{"compound": "CrMoN3", "space_group": "P4/nmm, No. 129", "method": "r²SCAN", "formation energy [eV per atom]": -0.27}
{"compound": "VCO3", "space_group": "R-3c, No. 167", "system": "transition: Curie", "method": "r2SCAN+U fit to orders, Monte Carlo", "Curie temperature by the fit to orders [K]": 11}
{"compound": "Li4SnS3", "space_group": "R-3m, No. 166", "method": "r2SCAN, harmonic", "lowest optical phonon at Γ (negative if imaginary) by r2SCAN [cm⁻¹]": 44, "highest phonon at Γ without the LO shift by r2SCAN [cm⁻¹]": 430, "lowest phonon among the waves that double the cell (negative if imaginary) by r2SCAN [cm⁻¹]": -29, "most imaginary phonon (negative, or 0 if there is none) by r2SCAN [cm⁻¹]": -29, "top of the phonon spectrum by r2SCAN [cm⁻¹]": 470}
{"compound": "Fe3VO6", "space_group": "Pna2_1, No. 33", "method": "r2SCAN+U", "magnetic moment [μB per atom]": 0.30}
{"compound": "chalcopyrite CuGaSe2", "space_group": "I-42d", "experiment": "volume = 21.76 Å³/atom (293 K, diffraction)", "method": "HSE06", "volume [Å³ per atom]": 22.2}
{"compound": "CsTaF6", "space_group": "P42/mcm", "method": "r²SCAN", "volume [Å³ per atom]": 20.9}
{"compound": "NaClF2", "space_group": "C2/m, No. 12", "method": "r²SCAN", "magnetic moment [μB per atom]": 0.00}
{"compound": "AuXeF7", "space_group": "P1, No. 1", "method": "r2SCAN+D4", "density [g/cm³]": 5.02, "energy above competing phases [meV/atom]": 29}